Computed values

1. CuAuAl (C2/m): r²SCAN absorption of a small sphere in water (400 to 700 nm) 22 μm²/μm³, absorption of a small sphere in water (700 to 1350 nm) 2.7 μm²/μm³
2. hexagonal NbSeS (P6₃mc): r²SCAN+rVV10 electrons per atom (filled shells, Nb 4d) 4.0, electrons per atom (filled shells, Se 4p) 4.3, band centre from the valence band top (filled shells, Se 4p) -2.68 eV, electrons per atom (filled shells, S 3p) 4.4, band centre from the valence band top (filled shells, S 3p) -3.18 eV
3. tetragonal PbMgSnBr₆ (P4₂nm): r²SCAN+rVV10 formation energy -1.1 eV per atom
4. tetragonal Ba₂Ta₅O₉ (P4/mmm): r²SCAN plasma frequency 3.18 eV, rms Fermi velocity 6.34 ×10⁵ m/s, resistivity times mean free path 31.3 ×10⁻¹⁶ Ω m², lowest plasma frequency 0.99 eV, highest plasma frequency 3.83 eV, resistivity times mean free path along best axis 21.6 ×10⁻¹⁶ Ω m²
5. monoclinic La₂BiRhO₆ (P2₁/c): HSE calculated least direct gap 2.74 eV, calculated band gap with spin-orbit coupling 2.31 eV, calculated least direct gap with spin-orbit coupling 2.57 eV
6. orthorhombic Ba₄RhGa₃ (Pmm2): r²SCAN unscreened plasma energy of free electrons 2.07 eV, least unscreened plasma energy over polarisations 1.36 eV, lowest plasmon 9.08 eV, sunlight absorbed by an opaque piece 49 %, daylight through a 10 nm film 32 %, width of hyperbolic range 0.00 eV
7. monoclinic AmI₅ (Cm): r²SCAN+rVV10 net magnetic moment 1.0 μB per atom
8. monoclinic Sr₂CrNpS₆ (P2₁/c), 237Np Mössbauer resonance: r²SCAN isomer shift against NpAl2 (Np) -19 mm/s
9. monoclinic Rb₂AgBiF₆ (P2₁/c): r²SCAN energy above hull 37 meV/atom, cohesive energy 3.65 eV/atom, density 5.18 g/cm³, formation energy with spin-orbit coupling -2.398 eV/atom
10. monoclinic RbBeInF₄ (P2₁/m): r²SCAN mean electron effective mass 0.95 electron masses
11. orthorhombic Y₂GeP (Cmcm): r²SCAN mean interband ε2 from 800 to 2500 nm 13
12. tetragonal La₂AgAl₃Ge₄ (P4̄m2): r²SCAN (remark: metallic, and in good metals electrons carry most of the heat) bulk over shear modulus 3.42, longitudinal sound speed 4.24 km/s, transverse sound speed 1.95 km/s, mean sound speed 2.19 km/s, Debye temperature 236 K, minimum lattice thermal conductivity 0.59 W/(m K)
13. monoclinic Sc₂FeSi₂ (C2/m): r²SCAN net magnetic moment 0.0 μB per atom
14. Sc3PtZn2 (P-3m1): r²SCAN bulk modulus 103 GPa
15. tetragonal Sc₂CrIr₅B₂ (P4/mbm): r²SCAN shear modulus 115 GPa, Young's modulus 298 GPa, Poisson ratio 0.30, density 13.9 g/cm³, hydrostatic bulk modulus 245 GPa, universal anisotropy index 0.14
16. orthorhombic BaSrGaSi (Amm2): r²SCAN formation energy -0.5 eV per atom
17. triclinic TlMnFeCl₅ (P1̄): HSE sizes of the largest moments within atomic spheres (Mn) 4.47 μB, sizes of the largest moments within atomic spheres (Fe) 3.49 μB
18. tetragonal InSb₂O₄Br (P4/mmm): HSE calculated band gap 1.9 eV
19. orthorhombic Ag₃Te₂Se (Immm): r²SCAN mean Bader charge (Ag) 0.27 e, mean Bader charge (Te) -0.15 e, mean Bader charge (Se) -0.52 e
20. tetragonal Zr₂VAuN (P4/mmm): r²SCAN (remark: metallic, and in good metals electrons carry most of the heat) bulk over shear modulus 1.80, longitudinal sound speed 5.75 km/s, transverse sound speed 3.25 km/s, mean sound speed 3.61 km/s, Debye temperature 426 K, minimum lattice thermal conductivity 1.1 W/(m K)
21. Ti3NbMn2 (P4/mmm): r²SCAN resistivity times mean free path along worst axis 19.7 ×10⁻¹⁶ Ω m², spin polarisation of current -12 %
22. monoclinic Ba₃CuGa₂ (C2/c): r²SCAN resistivity times mean free path along worst axis 66.3 ×10⁻¹⁶ Ω m²
23. orthorhombic CsAc₂F₇ (Cmmm): HSE calculated band gap 7.6 eV
24. monoclinic NbO₂ (P2/c): r²SCAN daylight through a 10 nm film 64 %, width of hyperbolic range 0.00 eV, mean interband ε2 from 800 to 2500 nm 22
25. rhombohedral Sr₂NiZn (R3m): r²SCAN+rVV10 colour CIELAB (L*) 81, colour CIELAB (a*) -2, colour CIELAB (b*) 5, colour CIELAB (C*) 6
26. zinc blende CoO (F4̄3m): r²SCAN+U shifted to the HSE06 gap refractive index at long wavelengths 2.06, electronic permittivity 4.26, refractive index at 589 nm 2.15, onset of direct absorption at 1 per μm 3.29 eV, calculated onset above band gap 0.92 eV, onset of direct absorption at 10 per μm 3.95 eV [experimental value: CoO (B1, Fm-3m): refractive index = 2.33 (at 589 nm); CoO (Fm-3m): electronic permittivity = 4.98 (295 K, infrared reflectivity)]
27. cubic HfMn (Fd3̄m): r²SCAN (remark: metallic, and in good metals electrons carry most of the heat) bulk over shear modulus 1.32, longitudinal sound speed 4.25 km/s, transverse sound speed 2.61 km/s, mean sound speed 2.88 km/s, Debye temperature 330 K, minimum lattice thermal conductivity 0.78 W/(m K)
28. orthorhombic CaCuAs₂ (Cmcm): r²SCAN plasma frequency 5.85 eV, rms Fermi velocity 9.85 ×10⁵ m/s, resistivity times mean free path 15.0 ×10⁻¹⁶ Ω m², lowest plasma frequency 1.61 eV, highest plasma frequency 8.30 eV, resistivity times mean free path along best axis 8.01 ×10⁻¹⁶ Ω m²
29. tetragonal Ni₉In₂Ga (P4/mmm): r²SCAN nearest neighbours (Ni–Ga) 2.48 Å, nearest neighbours (Ni–Ni) 2.48 Å, nearest neighbours (Ni–In) 2.59 Å
30. Sr2GdCu2NbO8 (I4/mcm): r²SCAN shear modulus 79.3 GPa, Young's modulus 201 GPa, Poisson ratio 0.27, density 6.52 g/cm³, hydrostatic bulk modulus 140 GPa, universal anisotropy index 0.46
31. orthorhombic Sr₆RhIr (Amm2): r²SCAN+rVV10 states at Fermi level with spin-orbit coupling 0.61 per eV per atom
32. rhombohedral C₁₆H₂₄CoKO₁₀ (R3): HSE calculated least direct gap 5.59 eV, calculated band gap with spin-orbit coupling 5.54 eV